First-principles data

C₂SiTa (R-3m, #166)
functional: PET-MAD-S 1.6 (machine-learned potential)
second-order elastic constant C44: 111.3 GPa
ν_H: 0.283
longitudinal wave speed c_L in a polycrystal: 6.686 km s⁻¹
aggregate shear-wave velocity V_S: 3.680 km s⁻¹
Debye temperature from elastic constants: 569.7 K

AgAlCuTi (P4mm, #99)
functional: r2SCAN
atomic volume: 15 Å3/atom

α-GaLiO₂ (R-3m, #166)
functional: PW91
atomic volume: 9 Å3/atom
experimental value: GaLiO2 (Pna21): volume = 10.75 Å³/atom (diffraction)

B32 LiZn
functional: PET-MAD-S 1.6 (machine-learned potential)
atomic volume: 14 Å3/atom
experimental value: volume = 15.14 Å³/atom (diffraction)

Sc2AlN3 (I4/mmm), +1.5% uniaxial strain along [001]
functional: TASK
hole effective mass (harmonic mean over directions): 0.311 m_e

ordered Sc₀.₅Ga₀.₅N (R-3m, #166)
functional: PBEsol
theoretical lowest direct bandgap: 2.824 eV

PtGa (P213)
functional: PBEsol
remark: without LO-TO splitting
top zone-centre optical mode: 229 cm-1

wurtzite GaP (P6₃mc, #186)
functional: HSE06@PBE
theoretical lowest direct bandgap: 2.159 eV
experimental value: GaP (P63mc): band gap = 2.19 eV (nanostructure, film, 10 K, photoluminescence excitation)

Os (P63/mmc)
functional: r²SCAN+rVV10
bulk modulus B: 445 GPa
experimental value: bulk modulus = 418 GPa (hcp)

Li₃Sb (Fm-3m, #225)
functional: PBEsol
remark: without LO-TO splitting
top zone-centre optical mode: 344 cm-1

MoN₃Ta₂ (P-6m2, #187)
functional: PBEsol
lowest ω_opt(Γ) (< 0 if imaginary): 121.2 cm-1

face-centered cubic Pt
functional: PET-OMAD-S (machine-learned potential)
arithmetic mean of the Voigt and Reuss shear moduli: 39.66 GPa
modulus of elasticity (Hill average): 113.3 GPa
second-order elastic constant C11: 296.9 GPa
second-order elastic constant C12: 246.9 GPa
second-order elastic constant C44: 54.09 GPa
ν_H: 0.428
experimental value: shear modulus = 64 GPa (approximate, sample dependent), Young's modulus = 173 GPa (fcc, 293 K), C11 = 358 GPa (extrapolated to 0 K), C12 = 251 GPa (cubic, single crystal, 298 K), C44 = 76.5 GPa (single crystal, 300 K), Poisson's ratio = 0.377 (cast)